With evGW0@r2SCAN, we obtain for substitutional Se on the Te site (Se(Te)) (next to 3 Pb and 3 Sn) in rhombohedral Pb3SnTe4 [R-3m, rhombohedral] (sublattice concentration 1/16) (remark: doubtful: the cells may differ in a second way, such as a distortion that only some of them made, so their differences needn't come from the stated change) a calculated widest band gap in the vicinity of the Fermi level of 0.696 eV and a calculated HOMO-LUMO energy gap ΔEHL of 0.696 eV.

Calculations on substitutional Ge on the Si site (Ge(Si)) in tetragonal tribarium silicate (Ba3SiO5) [I4/mcm, tetragonal] (sublattice concentration 1/8) with DFT (PBEsol) yield a calculated widest band gap in the vicinity of the Fermi level of 3.435 eV and a calculated HOMO-LUMO energy gap ΔEHL of 3.435 eV.

Calculations on 9R perovskite barium metasilicate with hybrid DFT (HSE06) yield a calculated widest band gap in the vicinity of the Fermi level of 5.416 eV and a calculated HOMO-LUMO energy gap ΔEHL of 5.416 eV.

With optB88-vdW, we obtain for substitutional P on the S site (P(S)) (site 1 of 2) in monoclinic Ag2Al2S3Se [C2, monoclinic] (sublattice concentration 1/12) a calculated widest band gap in the vicinity of the Fermi level of 1.574 eV and a calculated HOMO-LUMO energy gap ΔEHL of 0.125 eV.

Calculations on Mo substituting for Sn in cubic BaSnO3 [Pm-3m] (1 in 7) with hybrid DFT (HSE06) yield a calculated widest band gap in the vicinity of the Fermi level of 2.230 eV, a calculated HOMO-LUMO energy gap ΔEHL of 0.984 eV and a total spin magnetic moment of the cell of 2 μ_B. As measured, undoped BaSnO3 (perovskite, Pm-3m) has a band gap of 3.1 eV.

Calculations on the neutral Ca vacancy (V(Ca)) in hexagonal Na3Ca3InP4 [P63mc, hexagonal] (44-atom supercell) with hybrid DFT (HSE06) (remark: doubtful: differences from other cells or methods may come from unequal k-meshes, smearings or other settings) yield a calculated widest band gap in the vicinity of the Fermi level of 1.613 eV.

Calculations on substitutional Al on the Pb site (Al(Pb)) in monoclinic PbGeI4 [C2/m, monoclinic] (16.7% Al-doped) with hybrid DFT (HSE06) yield a calculated widest band gap in the vicinity of the Fermi level of 1.425 eV, a calculated HOMO-LUMO energy gap ΔEHL of 0.805 eV, a total spin magnetic moment of the cell of 1 μ_B and a largest atomic spin magnetic moment of 0.278 μ_B.

With LDA+U, we obtain for substitutional Hf on the La site (Hf(La)) in tetragonal lanthanum vanadate (sublattice concentration 1/8) a calculated widest band gap in the vicinity of the Fermi level of 3.081 eV and a calculated HOMO-LUMO energy gap ΔEHL of 0.000 eV. Experiment gives undoped LaVO4 (monoclinic monazite, P21/c) a band gap of 3.5 eV (powder).

With hybrid DFT (HSE06), we obtain for substitutional Au on the B site (Au(B)) in cubic silver tetracyanoborate (AgBC4N4) [P-43m, cubic] (sublattice concentration 1/4) a calculated widest band gap in the vicinity of the Fermi level of 4.568 eV and a calculated HOMO-LUMO energy gap ΔEHL of 4.568 eV.

Calculations on rhombohedral BaSrBiSbO6 [R3, rhombohedral] with hybrid DFT (HSE06) yield a calculated widest band gap in the vicinity of the Fermi level of 3.116 eV and a calculated HOMO-LUMO energy gap ΔEHL of 3.116 eV.

With hybrid DFT (HSE06), we obtain for orthorhombic ytterbium chromite (YbCrO3) [Pnma, orthorhombic] a calculated widest band gap in the vicinity of the Fermi level of 3.607 eV, a calculated HOMO-LUMO energy gap ΔEHL of 3.607 eV and a largest atomic spin magnetic moment of 2.415 μ_B. When YbCrO3 (Pnma) is measured, the ordered moment is 2.8 μB (for Cr, 4.2 K).

Calculations on Y substituting for Ag in delafossite AgAlO2 [R-3m] (14.3% Y) with hybrid DFT (HSE06) yield a calculated widest band gap in the vicinity of the Fermi level of 2.248 eV and a calculated HOMO-LUMO energy gap ΔEHL of 0.479 eV. In the lab, undoped AgAlO2 (R-3m) shows an optical gap of 3.6 eV (powder, diffuse reflectance).

With hybrid DFT (HSE06), we obtain for a neutral O interstitial (O(i)) in tetragonal Ba5Au2O8 [I4/mmm, tetragonal] (30-atom supercell) (remark: doubtful) a calculated widest band gap in the vicinity of the Fermi level of 1.317 eV and a total spin magnetic moment of the cell of 2 μ_B.

Calculations on BGO (bismuth germanate) with DFT (LDA) yield a calculated widest band gap in the vicinity of the Fermi level of 3.565 eV and a calculated HOMO-LUMO energy gap ΔEHL of 3.565 eV. Experimentally, it has a band gap of 4.1 eV (eulytite, 298 K, approximate).

Calculations on trigonal Be2Zn4SSe5 [P3m1, trigonal] with RS-DDH yield a calculated widest band gap in the vicinity of the Fermi level of 3.013 eV and a calculated HOMO-LUMO energy gap ΔEHL of 3.013 eV.

Calculations on substitutional P on the O site (P(O)) (3-fold site) in rhombohedral La2PbSnO6 [R3, rhombohedral] (sublattice concentration 1/24) with vdW-DF-C09 yield a calculated widest band gap in the vicinity of the Fermi level of 1.828 eV and a calculated HOMO-LUMO energy gap ΔEHL of 0.301 eV.

Calculations on substitutional Ba on the Rb site (Ba(Rb)) in vacancy-ordered double perovskite rubidium hexaiodopalladate (sublattice concentration 1/8) with hybrid DFT (HSE06) yield a calculated widest band gap in the vicinity of the Fermi level of 0.439 eV and a calculated HOMO-LUMO energy gap ΔEHL of 0.000 eV.

Calculations on AgNCO [Cmcm] with HSE06+D3(BJ) yield a calculated widest band gap in the vicinity of the Fermi level of 3.308 eV and a calculated HOMO-LUMO energy gap ΔEHL of 3.308 eV. Measurements on AgNCO (Cmcm) find an optical gap of 4.0 eV (optical).

With hybrid DFT (HSE06), we obtain for substitutional Cd on the B site (Cd(B)) in c-boron nitride (sublattice concentration 1/27) a calculated widest band gap in the vicinity of the Fermi level of 4.238 eV, a calculated HOMO-LUMO energy gap ΔEHL of 0.000 eV, a total spin magnetic moment of the cell of 1 μ_B and a largest atomic spin magnetic moment of 0.135 μ_B. Experiment gives undoped BN (cubic, F-43m) a band gap of 6.4 eV.

With hybrid DFT (HSE06), we obtain for neutral Si on the Ge site (Si(Ge)) in orthorhombic GeSi3 [Cmcm, orthorhombic] ((010)-oriented, in-plane biaxial strain of +2.4%, supercell size 32 atoms) a calculated widest band gap in the vicinity of the Fermi level of 0.741 eV and a calculated HOMO-LUMO energy gap ΔEHL of 0.741 eV.

Calculations on substitutional Ge on the Bi site (Ge(Bi)) (site 2 of 2) in orthorhombic Ca2Bi2O7 [Imma, orthorhombic] (sublattice concentration 1/8) with CAM-B3LYP (remark: doubtful) yield a calculated widest band gap in the vicinity of the Fermi level of 3.251 eV.

With hybrid DFT (HSE06), we obtain for substitutional Hg on the Cd site (Hg(Cd)) in orthorhombic RbCdZrF7 [Cmcm, orthorhombic] (sublattice concentration 1/4) a calculated widest band gap in the vicinity of the Fermi level of 6.055 eV and a calculated HOMO-LUMO energy gap ΔEHL of 6.055 eV.

Calculations on substitutional Bi on the S site (Bi(S)) (site 3 of 3) in orthorhombic AgCd2GaS4 [Pmn21, orthorhombic] (sublattice concentration 1/16) with vdW-DF-cx (remark: doubtful) yield a calculated widest band gap in the vicinity of the Fermi level of 0.256 eV. As measured, undoped AgCd2GaS4 (Pmn21) has a band gap of 2.28 eV (single crystal, 297 K, optical absorption edge).

With DFT (LDA), we obtain for substitutional Ge on the Sb site (Ge(Sb)) (site 2 of 2) in monoclinic InAl4P3Sb2 [Cm, monoclinic] (sublattice concentration 1/6) a calculated widest band gap in the vicinity of the Fermi level of 0.614 eV and a calculated HOMO-LUMO energy gap ΔEHL of 0.000 eV.